First-principles data

Calculations on a 2D sheet of HfZrS2Se2 with DFT-HSE06 yield a calculated energy gap of 1.42 eV. With DFT-PBE, we obtain for WMoSi4(001) [I41/amd] (film thickness 15.6 Å) a near-Fermi-level density of states (DOS, window half-width ≈ 0.2 eV) of 0.297 states/eV per atom. With DFT-r2SCAN, we obtain for alpha-GeTe [R3m] an a-axis length of 4.187 angstrom and a cell parameter along the c axis of 11.07 angstrom. Experiment gives it a = 4.165, c = 10.67 Å (rhombohedral distorted rocksalt, 309 K, hexagonal setting, neutron powder diffraction). Calculations on Fe substituting for Ni in CoNiSn4 [P4/mmm] (1 in 4) with MACE-MPA-0 (machine-learned potential) yield a substitution energy E_sub of 0.82 eV. With DFT-PBEsol, we obtain for a neutral vacancy on the cobalt sublattice in CoNiSi4 [P4/mmm] (-2% biaxial strain in the (001) plane, 24-atom supercell) a near-Fermi-level density of states (DOS, window half-width ≈ 0.4 eV) of 0.229 states/eV per atom. With DFT-PBE, we obtain for an aluminum-for-silicon substitution in WSiC2 [R3m] (on 1 of 7 sublattice sites) a near-Fermi-level density of states (DOS, window half-width ≈ 0.4 eV) of 0.374 states/eV per atom. Calculations on Ge2Bi2Se5 [P-3m1] with r2SCAN+rVV10 yield a heat of formation of -0.31 eV atom⁻¹. With DFT-PBE, we obtain for orthorhombic BaTiO3 an a-axis length of 3.977 angstrom, a b-axis lattice constant of 5.798 angstrom and a cell parameter along the c axis of 5.851 angstrom. In the lab, BaTiO3 (Amm2) shows a = 3.99, b = 5.669, c = 5.682 Å (diffraction, on the paper's own axes). Calculations on SnMoSe4 [P21/m] with DFT (LDA) yield a near-Fermi-level density of states (DOS, window half-width ≈ 0.4 eV) of 0.392 states/eV per atom. Calculations on SnGe3S2Te2 [Pm] with DFT-PBE yield an electron effective mass of 0.18 m₀. With DFT (LDA), we obtain for VTiCN(11-20) [R3m] (film thickness 5.8 Å) a surface energy γ of 3.38 J m-2. Calculations on a neutral Sn vacancy in SnReS4 [P-6m2] (24-atom cell) with PBE+rVV10L yield a near-Fermi-level density of states (DOS, window half-width ≈ 0.4 eV) of 0.551 states/eV per atom.